First-principles data

half-Heusler ZrNiSn [F-43m] was studied in r²SCAN+rVV10, where its enthalpy of formation equals -0.77 eV per atom. Within PET-MAD, by classical dynamics, Li3(SO4)Br [P63mc] (element: Li, temperature: 600, vacancies: 2) is found to have a log₁₀ D_tr of Li (or upper bound) at 600 K for a vacancy fraction of 2% on its sublattice (universal-potential MD) of -6.27 cm²/s and a log10 partial ionic conductivity of lithium at 600 K with 2% of Li sites unoccupied (MD with a universal ML force field, value or upper bound) of -1.27 S/cm. the BaLaIr4Sn4(001) surface [P4mm] (another termination) was studied in PBE, where its E_surf equals 0.88 J m-2. Within r²SCAN+rVV10, LiTl2InCl6 [I4/m] is found to have a DOS effective mass of electrons m_de of 0.77 m₀, a lightest principal electron mass of 0.71 m₀, an effective electron mass m_n* in the direction of largest mass of 0.83 m₀, an interband spacing to the next-higher band at the electron band edge of 3.32 eV, a hole density-of-states effective mass of 6.04 m₀ and a smallest principal effective mass of holes of 2.31 m₀. Pt/Pd(111) at +1% strain was studied in our DFT code (PBE), where its ε_d equals -2.13 eV, its lowest swap energy with the first subsurface layer equals -0.02 eV and its overpotential for the oxygen reduction reaction equals 0.709 V. K-[Al]FER (0 Ge) was studied in our DFT code (PBE-D4), where its magnitude of the N2 adsorption energy equals 32.6 kJ mol⁻¹, its magnitude of the CO2 adsorption energy equals 49.8 kJ mol⁻¹ and its pore-limiting diameter (PLD) equals 3.9 Å. 4H-GaN (thickness 40 µm, doping 2e15 cm⁻³) was studied in Band-to-band tunnelling model with HSE06 gap and PBE momentum matrix elements, where its log₁₀ J_tun at breakdown equals -17.9 A/cm². Within r²SCAN, gahnite (ZnAl2O4) is found to have an enthalpy of formation of -2.91 eV per atom. Measurements on it find a formation enthalpy of -3.0668 eV/atom (298 K). Within r²SCAN, Ni2BiSb [P-6m2] is found to have an enthalpy of formation of -0.11 eV per atom. Co2Al5 [P63/mmc] was studied in r²SCAN, where its atomic volume equals 13.5 Å3/atom. When it is measured, the volume is 13.67 Å³/atom (diffraction). CsCu3O2 [P-3m1] was studied in HSE06, where its calculated band gap equals 2.74 eV. Mg2BeCl6 [P-31m] was studied in r²SCAN+rVV10, where its magnetic moment per atom equals 0.00 Bohr magnetons per atom. Within r²SCAN, the ZrVP(112) surface [Pnma] is found to have an E_surf of 2.20 J m-2. The (010) surface of NaGaI2 [Cmcm] was studied in r²SCAN+rVV10, where its E_surf equals 0.17 J m-2. Ga-doped (10^19.5 cm⁻³) SiGe with x_Ge = 20% and a growth temperature of 600 °C was studied in VASP (PBEsol with hybrid band edges), where its log₁₀(p/cm⁻³) equals 19.50, its log10 of the compensating charge concentration in cm⁻³ equals 14.19 and its supersaturation Δμ equals 0.181 eV. KZrRh5As2 [P4/mmm] was studied in PBE, where its magnetic moment per atom equals 0.00 Bohr magnetons per atom.